Calculated properties

When rhombohedral GeSe is calculated with HSE06@PBE, the calculated electronic band gap is 0.58 eV. In experiments on GeSe (orthorhombic distorted rocksalt, Pnma), the band gap is 1.1 eV. We ran HSE06@PBE on the (100) BeCdSn2P4 surface in I-4 (5.7-Å-thick slab) and found that its calculated electronic band gap is 1.49 eV. When niningerite (MgS) is calculated with PBE+D3(BJ), the calculated electronic band gap is 2.74 eV. When a 2D sheet of InS in P63/mmc (thickness 1 layer) is calculated with PBE0@PBE, the calculated electronic band gap is 3.33 eV. When bulk InS (Pnnm) is measured, the band gap is 1.9 eV (single crystal, 300 K, optical measurements). When ordered ZnSe0.25S0.75 in P-43m is calculated with HSEsol, the calculated electronic band gap is 2.76 eV. We ran HSE06+D3(BJ)-ATM on the (010) TiVO4 surface in Pmn21 (3.7-Å-thick slab) (remark: doubtful: the step to a band edge, which was taken from another method's bands, may not hold here) and found that its calculated electronic band gap is 2.46 eV. We ran HSE06 on PbSiAs2 in R3m (remark: doubtful: so small a gap may close between the k-points) and found that its calculated electronic band gap is 0.05 eV. When the (11-20) Si2CGe surface in R3m (8.5-Å-thick slab) is calculated with r²SCAN, the calculated electronic band gap is 0.00 eV. We ran GGA-PBE on the (10-11) trigonal Te surface in P3121 (19.2-Å-thick slab) and found that its calculated electronic band gap is 0.00 eV. Measurements on bulk Te (hexagonal, P3121) find a band gap of 0.33 eV. We ran GGA-PBEsol on the (001) MoGe surface in P213 (9.9-Å-thick slab) and found that its calculated electronic band gap is 0.00 eV. We ran PBE0 on hexagonal Li3Sb in P63/mmc and found that its calculated electronic band gap is 1.64 eV. Experiment gives it a band gap of 1.0 eV (hexagonal, n-type). When the (010) In2GaAlAs4 surface in Cm (10.4-Å-thick slab) is calculated with HSE06@PBE, the calculated electronic band gap is 1.40 eV. We ran PBE0@PBE on SbAsO4 in P21/m and found that its calculated electronic band gap is 5.12 eV. When a sheet of α-SnO in P4/nmm (3 layers) is calculated with r2SCAN+D3(BJ), the calculated electronic band gap is 0.65 eV. Measurements on SnO (P4/nmm) find an optical gap of 4.2 eV (nanostructure, 1 layer, electron energy-loss onset). We ran r²SCAN on the (11-20) surface of AlB2-type YB2 in P6/mmm (8.2 Å film) and found that its calculated electronic band gap is 0.00 eV. When bulk YB2 (P6/mmm) is measured, the band gap is 0 eV (metallic, no gap). When a 2D sheet of ordered Mo0.5W0.5Te2 in C2/m (thickness 1 layer) is calculated with rVV10, the calculated electronic band gap is 1.02 eV.